| formula | symmetry | system | theory | result | experiment |
|---|---|---|---|---|---|
| FeCoF2Cl2 | Cmmm | - | MACE-MPA-0 (machine-learned potential) | lowest optical-branch frequency at the BZ center (negative for an imaginary mode) 85.50 cm^-1 | - |
| La4Y2O9 | C2/m | -0.8% biaxial strain in the (001) plane | GGA-PBE | mean atomic volume 15.7 Å³/atom | - |
| Sn3SiO8 | R-3 | -0.5% biaxial strain in the (0001) plane | rigid-ion Morse (force field) | mean atomic volume 10.2 Å³/atom | - |
| rock-salt NbC | - | +1.5% biaxial strain in the (001) plane | PET-OMat-S (machine-learned potential) | mean atomic volume 11.7 Å³/atom | unstrained NbC (Fm-3m): volume 11.16 Å³/atom (diffraction) |